Computed values

1. NbVF6 (I4/mmm), +4.5% biaxial strain in the (001) plane: HSE net magnetization 0.00 Bohr magnetons per atom
2. A15 Nb3Ge, +0.75% uniaxial strain along [110]: GGA-PBEsol atomic volume 16.7 Å³ per atom; vs experiment: unstrained Nb3Ge (Pm-3n): volume = 17.25 Å³/atom (diffraction)
3. AuIn2SbTe2 (I-4m2): GGA-PBEsol formation enthalpy -0.13 eV per atom
4. GaCuAuMg (F-43m, #216): r²SCAN (remark: without LO-TO splitting) highest phonon wavenumber at q = 0 (without LO–TO splitting) 261 cm⁻¹
5. NbPO5 (P4/nmm), +1.6% biaxial strain in the (100) plane, other dimensions held: GGA-PBEsol softest optical mode frequency at q = 0 (negative if unstable) 77.41 cm⁻¹
6. Ge3C (R-3m, #166): r²SCAN crystallographic density Dx 5.438 g/cm^3, mean NN distance 2.104 Å, lattice parameter a 3.648 Å, lattice parameter c 36.54 Å, avg. NN distance at the C site (4 neighbors) 2.042 Å
7. Ti2N2S (I4/mmm, #139), on the lattice of Hf2N2S: r²SCAN (remark: without LO-TO splitting) highest phonon wavenumber at q = 0 (without LO–TO splitting) 508 cm⁻¹
8. ZrS2Br2 (C2/m, #12): BEEF-vdW (remark: without LO-TO splitting) highest phonon wavenumber at q = 0 (without LO–TO splitting) 539 cm⁻¹